Simulation summary

hexagonal gallium(II) sulfide / PBE+D3(BJ) / average volume per atom 21.8 Å^3/atom [measured: volume = 21.57 Å³/atom (diffraction)]
MoSi2-type OsAl2, -0.8% biaxial strain in the (001) plane / DFT (r2SCAN) / average volume per atom 13.7 Å^3/atom
α-NaS [P-62m] / DFT (PBE) / lattice parameter a 7.672 angstrom / c-axis lattice parameter 5.383 angstrom / density 1.999 g/cm3 / mean nearest-neighbour distance 2.527 angstrom / min. Na–1NN distance 2.860 angstrom / longest Na bond length in the first coordination shell 2.953 angstrom [measured: a = 7.629, c = 5.394 Å (α, Na2O2 type, X-ray diffraction), density = 2.01 g/cm³ (α, Na2O2 type)]
NbMoO5 [I4mm] / CHGNet 0.3.0 (machine-learned potential) (remark: without LO-TO splitting) / top zone-centre optical mode 888 cm-1
CuAlCr4S8 [F-43m, #216] / hybrid DFT (HSE06) / calculated energy band gap 1.55 eV
BeCe2As2Te [P-6m2, #187], at 1.5 GPa / RPBE+D3 (remark: doubtful) / density of states within about 0.2 eV of the Fermi energy 1.936 states/eV per atom / spin polarization near EF 97.82 %
TiVN2 [Pmm2] / SevenNet-l3i5 (machine-learned potential) / K0 283 GPa
ordered IrGe0.25Si0.75 [Pm, #6], on the lattice of Pt4GeSi3 / DFT (PBEsol) / density of states within about 0.2 eV of the Fermi energy 0.575 states/eV per atom